DD-RSH-CAM+SOC gives Mg3ZnGe2O8 (R-3m) a theoretical min. direct gap of 6.536 eV. LAK gives PbLi2GeS3Se (No. 8) a theoretical min. direct gap of 2.888 eV. HSE06+D3(BJ) gives trigonal Se (-1% isotropic strain within the (0001) plane) a theoretical min. direct gap of 1.701 eV. As measured, unstrained Se (P3221) has a smallest direct gap of 1.95 eV (at an unstated temperature). hybrid DFT (HSE06) predicts that ordered AlP0.2As0.4Sb0.4 (No. 160) has a theoretical min. direct gap of 1.283 eV and a harmonic average of the effective mass of holes over crystal directions of 0.251 m₀.